Computed values

GGA-PBEsol run on double perovskite Cs₂NaFeCl₆ [Fm-3m] finished: V/N = 27.0 Å³ per atom [experiment: volume = 27.64 Å³/atom (300 K, diffraction)]
HSE run on B2 NiGa [Pm-3m] finished: V/N = 12.0 Å³ per atom [experiment: volume = 12.02 Å³/atom (diffraction)]